Simulation summary

matlockite-type europium oxychloride by r²SCAN+rVV10 -> volume per atom 17 Å3/atom [observed: volume 17.54 Å³/atom (diffraction)]
bilayer Ruddlesden-Popper Sr3Mo2O7 by DFT-PBE -> density ρ 5.73 g/cc, energy relative to the most stable decomposition products 34 meV per atom, cohesive energy 5.72 eV/atom, N(E_F) 0.43 per eV per atom
HgIn2SeS3 (#1) by r²SCAN+rVV10 -> net magnetic moment μ 0.0 μ_B/atom
CsBaF3 (#62) by DFT-HSE06 -> calculated VBM–CBM gap 7.7 eV
LaYIr4P4 (#99) by DFT-r2SCAN -> heat of formation -1.1 eV/atom
Ra2GdWO6 (#187) by r²SCAN+U -> heat of formation -3.0 eV/atom
silicon arsenide (#194) by DFT-HSE06 -> calculated E_g (direct) 2.42 eV [observed: SiAs (C2/m): band gap 1.45 eV (powder, diffuse reflectance)]
Bi2O2Se (I4/mmm) by an optimally tuned hybrid (PBE-based) -> tuned short-range Fock exchange fraction α 20.9 %, spread Ω of the Wannier function used in the optimal tuning 3.99 Å²
PbMg(CO3)2 (R-3) by DFT-HSE06 -> HSE06 bulk modulus 87 GPa, HSE06 shear modulus G 37 GPa, HSE06 Young's modulus 98 GPa
RbTi(CO3)2 (#166) by r²SCAN+rVV10 -> G-modulus 34 GPa, elastic modulus 85 GPa
lithium iron(III) oxide (#186) by r²SCAN+U -> density ρ 4.27 g/cc, energy relative to the most stable decomposition products 48 meV per atom [observed: LiFeO2 (cubic, Fm-3m): density 4.368 g/cm³ (single crystal)]
MnV(BO3)2 (#2) by r²SCAN+rVV10 -> net magnetic moment μ 0.0 μ_B/atom